Computed values

With HSE06, we obtain for CrB-type YSi (Cmcm) (-0.8% uniaxial strain along [100]) a volume of 21.4 Å³ per atom.
With r²SCAN+rVV10, we obtain for Pb₂Bi₂STe₄ (R3m) a volume of 33.6 Å³ per atom.
Calculations on InAlZn₂ (P4/mmm) with BEEF-vdW yield a volume of 19.1 Å³ per atom.
Calculations on Cu2HgSnTe4 (I-42m) (+2.25% biaxial strain in the (001) plane) with HSE06 yield a volume of 31.0 Å³ per atom.
With HSE06, we obtain for NbRh₃Cd₂ (P4/mmm) a volume of 16.2 Å³ per atom.
With PET-OMAD-S (machine-learned potential), we obtain for stannite-type Cu₂ZnSnSe₄ (-2% biaxial strain in the (110) plane) a volume of 22.1 Å³ per atom. When unstrained Cu2ZnSnSe4 (I-42m) is measured, the volume is 22.93 Å³/atom (diffraction).
With OFR2, we obtain for TiZrGe₂As₂ (P4mm) a volume of 17.5 Å³ per atom.
Calculations on Hf6NiSb2 (P-62m) with PET-OMat-S (machine-learned potential) yield a volume of 20.8 Å³ per atom.
With PBEsol, we obtain for VIr₅ (P4/mmm) a volume of 13.8 Å³ per atom.
Calculations on Ta2NbAsB2 (Amm2) with r²SCAN+D3(BJ) yield a volume of 14.2 Å³ per atom.
With revTPSS, we obtain for BaCu₂Te₂ (I4/mmm) a volume of 25.0 Å³ per atom.
Calculations on CuRh₃Al₄ (Im3̄m) with HSE06 yield a volume of 13.1 Å³ per atom.
With r²SCAN, we obtain for Na₂ThP₂ (P3̄m1) a volume of 24.6 Å³ per atom.
With PET-MAD-S 1.6+D3(BJ) (machine-learned potential), we obtain for orthorhombic YInO₃ (at 4.5 GPa) a volume of 12.5 Å³ per atom. In experiments on YInO3 (P63cm) at ambient pressure, the volume is 13.86 Å³/atom (diffraction).
Calculations on LaPtSb (P6₃/mmc) with r²SCAN+SOC yield a volume of 25.5 Å³ per atom.
Calculations on Si₅C (P3m1) with r²SCAN+rVV10 yield a volume of 16.7 Å³ per atom.
Calculations on Be₂Mg₂Se₃Te (R3m) with PET-MAD-S 1.6 (machine-learned potential) yield a volume of 23.1 Å³ per atom.
Calculations on K₂Na₂Cd₄Bi₃As (I4mm) with PBEsol yield a volume of 29.5 Å³ per atom.
With r²SCAN, we obtain for cubic Hf₃N₄ (-1.5% uniaxial strain along [110]) a volume of 10.7 Å³ per atom. Experimentally, unstrained Hf3N4 (I-43d) has a volume of 10.75 Å³/atom (diffraction).
Calculations on BaAgCuZn (R3m) with PBEsol yield a volume of 23.5 Å³ per atom.
Calculations on Pt₂Ag (I4/mmm) with PET-MAD-S 1.6 (machine-learned potential) yield a volume of 15.9 Å³ per atom.
Calculations on ScNi₄Cu (F4̄3m) with mBEEF yield a volume of 12.2 Å³ per atom.
With PET-OMAD-S (machine-learned potential), we obtain for antifluorite Rb₂O (Fm3̄m) a volume of 25.1 Å³ per atom. In experiments on it, the volume is 25.52 Å³/atom (diffraction).
With PBEsol, we obtain for ScGaAl₂N₄ (Pmm2) a volume of 11.6 Å³ per atom.